Calculated properties

Formula	Symmetry	Case	Functional	Remark	Result	measured
SnAs2O7	P21/c	-	evGW0 from r²SCAN	-	minimum vertical QP gap in eigenvalue-only self-consistent GW with fixed W (evGW0) 6.25 eV	-
Ba7Nb28O43	P2/m	-	r2SCAN	the magnetic order is undecided	largest site-resolved magnetic moment 0.38 μB; μ_0M_s 0.00 T; Fermi-level spin polarization magnitude 0.00 %	-
InGa2Te3	C2/m	-	r²SCAN+rVV10	-	bulk modulus K 22 GPa	-
Sc6Ta3C6S2Br	P-3m1	-	PBEsol	-	shear modulus μ 119 GPa; E-modulus 289 GPa	-
TiPt8	I4/mmm	-	r2SCAN	-	volume 15.2 Å³ per atom	volume 14.96 Å³/atom (diffraction)
Cu16GeB16Se15S16	P1	-	r²SCANh	-	heat of formation -0.32 eV per atom	-
ordered In0.5Ga0.5S	C2/c	-	r2SCAN	-	volume 25.6 Å³ per atom	-
NiVTcO7	P213	-	r²SCAN+U+rVV10	-	volume 15.4 Å³ per atom	-
PdSn2	Fm-3m	-	r²SCAN, harmonic	-	r2SCAN wavenumber of the lowest Γ-point optical phonon (negative when imaginary) 126 1/cm; highest q = 0 phonon frequency from the analytic part of the r2SCAN dynamical matrix 138 1/cm; DFT (r2SCAN) frequency of the lowest-lying period-doubling lattice mode (imaginary taken as negative) 46 1/cm; largest imaginary phonon frequency (r2SCAN, given as negative, 0 if none) 0 1/cm; maximum phonon frequency (r2SCAN) 162 1/cm; average phonon frequency (r2SCAN) 108 1/cm	-
CoNiSi2	P21/m	-	r2SCAN	-	volume 11.7 Å³ per atom	-
BaAgCuGeS4	I-4	-	DD-r²SCANH with spin-orbit coupling	-	DD-r2SCANH minimum direct gap minus fundamental gap 0.28 eV	-
Ti3Os5Ge2	P4/mbm	(401) surface	r2SCAN	perhaps lowered by a distortion	surface energy γ 1.71 J/m²	-
TiCuGe	Pnma	-	r2SCAN	-	ρ 7.09 g/cc; ΔE vs. competing phases 22 meV per atom; atomisation energy per atom 4.61 eV per atom; electronic DOS g(EF) 0.59 per eV per atom	-
ScIr3Ga2	Cmmm	(010) surface	r2SCAN	-	work function Φ 4.97 eV	-
BaNb2MoO6	Cmcm	-	r2SCAN	-	Eb (hydrogenic donor) 119.7 meV; aB* of a hydrogen-like donor 5.4 Å; static permittivity εs in the screened Coulomb potential of a point charge 11.3	-
Sr16Sn7PoO32	P2/m	(100) surface	r2SCAN	-	surface energy γ 0.91 J/m²	-
Cs7MgTe5F23	P-1	-	r²SCAN+rVV10	-	net magnetization 0.00 Bohr magnetons per atom	-
Hf7SnO16	P1	-	r2SCAN	-	bulk modulus K 215 GPa	-
Sc5Mg2Hf2Ga4B16	R-3m	-	r2SCAN	-	ρ 5.48 g/cc; electronic DOS g(EF) 0.26 per eV per atom	-
La2Mg3Si3O12	I41/acd	-	HSE06	-	calculated band-gap energy 5.47 eV	-
NaCl-type lanthanum monosulfide	-	-	RPA on RPBE's orbitals, for r²SCAN+rVV10's lowest face	-	RPA surface energy 0.81 J/m²	-
Sr2NiF6	P21/c	-	r²SCAN+U+rVV10	-	calculated smallest direct gap 5.40 eV	-
NaHfTi2N4	R-3m	-	r2SCAN	-	volume 11.0 Å³ per atom	-
Fe2TiAl	Fm-3m	-	r2SCAN	-	volume 12.1 Å³ per atom	-
Sc4TaC4	C2/m	-	PBEsol	-	shear modulus μ 111 GPa; E-modulus 270 GPa	-
SrSc4Ru4	P4/nmm	-	r2SCAN	-	bulk modulus K 64 GPa	-
YScN2	R-3m	-	HSE06	-	calculated smallest direct gap 1.70 eV; calculated fundamental gap including spin–orbit effects 0.93 eV; ρ 5.21 g/cc; ΔE vs. competing phases 58 meV per atom	-
Mg3B2N4	C222	Li on Mg's site	derived from HSE06, and from the study of a defect (r²SCAN, against HSE06's band edges, with one trapped carrier's self-interaction removed)	-	energy separation between the dopant's acceptor level and the closer band edge 1.52 eV	-
Ag3Al5S9	P1	-	r²SCAN+rVV10	-	ρ 3.45 g/cc; ΔE vs. competing phases 59 meV per atom; atomisation energy per atom 4.24 eV per atom	-
NbMoC	P4/nmm	-	r2SCAN	-	net magnetization 0.00 Bohr magnetons per atom	-
Zr5CuCd4	P4/n	-	r2SCAN	-	net magnetization 0.00 Bohr magnetons per atom	-
Cd10P2O4S9F4	P1	-	r²SCAN+rVV10	-	heat of formation -1.40 eV per atom	-